Computed values

r²SCAN predicts that MgP2 (space group I4_122) has a volume of 21.5 Å³/atom.
GGA-PBEsol gives KAgF2 (space group P6_3/mmc) a volume of 16.2 Å³/atom.
r²SCAN gives Mg2STe (space group R3m) a volume of 27.8 Å³/atom.
r²SCAN predicts that γ''-NbNi3 has a volume of 12.1 Å³/atom. In the lab, NbNi3 (I4/mmm) shows a volume of 12.14 Å³/atom (diffraction).
HSE gives ditantalum silicide (space group I4/mcm) (biaxially strained by +2.4% in the (110) plane) a volume of 16.5 Å³/atom.
mBEEF gives α-elemental tin a volume of 35.2 Å³/atom. Experimentally, it has a volume of 34.19 Å³/atom (diffraction).
r²SCAN gives fluorite-type iron disilicide (biaxially strained by +0.5% in the (111) plane) a volume of 12.8 Å³/atom. In the lab, unstrained FeSi2 (P4/mmm) shows a volume of 12.88 Å³/atom (diffraction).
GGA-PBEsol predicts that RbYRuH6 (space group F-43m) has a volume of 11.2 Å³/atom.
HSE06+D3(BJ) predicts that ZrPtS4 (space group C2/m) has a volume of 19.3 Å³/atom.
GGA-PBEsol predicts that Ruddlesden–Popper Sr4Ti3O10 (biaxially strained by -0.5% in the (001) plane) has a volume of 12.4 Å³/atom.
optB88-vdW gives RbLiH2I4 (space group I222) a volume of 33.9 Å³/atom.
r²SCAN gives Hf6C (space group P-31m) a volume of 20.2 Å³/atom.
HSE gives Ca3AlN3 (space group P4/mmm) a volume of 16.3 Å³/atom.
PET-OMat-S+D3(BJ) (machine-learned potential) predicts that coesite (silicon(IV) oxide) (biaxially strained by -0.5% in the (010) plane) has a volume of 11.5 Å³/atom. Experiment gives unstrained SiO2 (C2/c) a volume of 12.71 Å³/atom (diffraction).
PET-MAD-S 1.6 (machine-learned potential) predicts that Al3GaSnAs2Se (space group Cm) has a volume of 24.8 Å³/atom.
HSE06+D3(BJ) predicts that Hf2PtS6 (space group P-3m1) has a volume of 19.9 Å³/atom.